Task: estimate the DFT (LDA) result for a neutral Ag vacancy in AgCrS2 (space group R3m) (28-atom cell, from the pure elements) (remark: doubtful: it includes the strain energy of another functional's geometry).
Answer: formation energy 0.3 eV

Task: estimate the DFT-PBEsol result for titanium monosilicide (space group Cmmm).
Answer: formation energy -0.6 eV per atom
As measured, TiSi (Pnma) has a formation enthalpy of -39.2 kcal/mol (298 K).

Q: What does DFT-PBE give for a 2D sheet of Sn2GeSb6Se6Te6 (remark: doubtful)?
A: The ionization energy is 5.1 eV.

Q: What does DFT (r2SCAN) give for monoclinic silver(I) carbonate (001) (t_film = 5.0 Å)?
A: The electron affinity is 4.2 eV.

Task: estimate the DFT-PBEsol result for CsK3 (space group P4/mmm) (remark: doubtful).
Answer: mean Fermi velocity 4.278 10⁵ m/s

Task: estimate the WC result for IrNi2Cu2Al5 (space group Cm).
Answer: density of states within about 0.4 eV of the Fermi level 0.354 states/eV per atom

Q: What does DFT-PBEsol give for the (100) surface of WPt3 (space group I4/mmm) (3.9 Å film)?
A: The density of states within about 0.2 eV of the Fermi level is 0.915 states/eV per atom.

Task: estimate the optB86b-vdW result for alpha-diplatinum silicide.
Answer: volume 16 Å³ per atom
In experiments on Pt2Si (I4/mmm), the volume is 15.49 Å³/atom (diffraction).

Task: estimate the PET-MAD-S 1.6 (machine-learned potential) result for Li2MgSnGe2 (11-20) (space group R3m) (t_film = 4.5 Å).
Answer: surface energy 0.6 J/m²

Task: estimate the DFT (LDA) result for a 2D sheet of molybdenum(IV) sulfide.
Answer: theoretical widest gap near the Fermi level 1.869 eV and theoretical gap between filled and empty levels 1.869 eV

Task: estimate the DFT-PBEsol result for a (110) film of AuPt (about 8 Å thick, with Ti for the outermost Au).
Answer: density of states within about 0.2 eV of the Fermi level 0.854 states/eV per atom

Q: What does DFT-PBEsol give for substitutional molybdenum on the tantalum site (Mo_Ta) (site 1 of 2) in LiAgTa2O6 (space group R3) (1 in every 8 substituted)?
A: The substitution energy is 3.7 eV.

Q: What does PET-OMat-S+D3(BJ) (machine-learned potential) give for CuPt-ordered InGaAs2 (space group R3m)?
A: The volume is 26 Å³ per atom.

Q: What does DFT (LDA) give for fcc nickel?
A: The density of states within about 0.2 eV of the Fermi level is 1.600 states/eV per atom, the mean Fermi velocity is 2.954 10⁵ m/s, the spin polarisation near the Fermi level is -79.20 % and the largest spin moment on one atom is 0.638 μB.
When it is measured, the ordered moment is 0.62 μB (for Ni, neutron scattering).

Task: estimate the DFT (r2SCAN) result for alpha-tantalum hemicarbide.
Answer: density of states within about 0.4 eV of the Fermi level 0.222 states/eV per atom

Q: What does DFT (r2SCAN) give for ordered FeS0.5Se0.5 (space group P4mm)?
A: The density of states within about 0.2 eV of the Fermi level is 0.573 states/eV per atom and the mean Fermi velocity is 2.918 10⁵ m/s.

Task: estimate the DFT-PBEsol result for RuIrSi2 (110) (space group P4/mmm) (t_film = 10.5 Å).
Answer: surface energy 0.8 J/m²

Q: What does PET-MAD-S 1.6 (machine-learned potential) give for SnPbSi4C5Ge (space group Pm)?
A: The formation energy is 0.4 eV per atom.

Task: estimate the DFT-PBEsol result for Zr substituting for V in K2MnV2O7 (space group P-421m) (1 in 4).
Answer: lattice constant a 8.656 Å, lattice constant c 5.566 Å, mean distance from the doped site to its 4 nearest neighbours 1.961 Å and change in volume per atom 3.734 %

Q: What does rVV10 give for a 2D sheet of NbSnS3Se (space group Cm) (2-layer slab)?
A: The cleavage energy is 0.4 J/m².

Task: estimate the PET-MAD-S 1.6 (machine-learned potential) result for ordered K4Sb0.5P2.5 (space group Amm2).
Answer: shear modulus (Hill average) 11.89 GPa, Young's modulus (Hill average) 29.81 GPa, highest zone-centre vibration of the computed cell 451.8 cm⁻¹, energy of mixing from K4Sb3 and K4P3 in the Cmcm structure 21.65 meV/atom, Poisson's ratio (Hill average) 0.253 and longitudinal speed of sound in a polycrystal 4.021 km/s

Task: estimate the DFT-PBE result for substitutional iron on the titanium site (Fe_Ti) (6-fold site) in BST50 (space group P4mm) (1 in every 6 substituted).
Answer: substitution energy 6.4 eV

Q: What does DFT-PBE give for CSi7 (space group Pm)?
A: The volume is 18 Å³ per atom.

Q: What does r2SCAN+D3(BJ)-ATM give for neutral interstitial hydrogen (H_i) in TiMo7N8 (space group P3m1) (32-atom supercell, elemental reference states) (remark: doubtful: it includes the strain energy of another functional's geometry)?
A: The formation energy is 1.9 eV.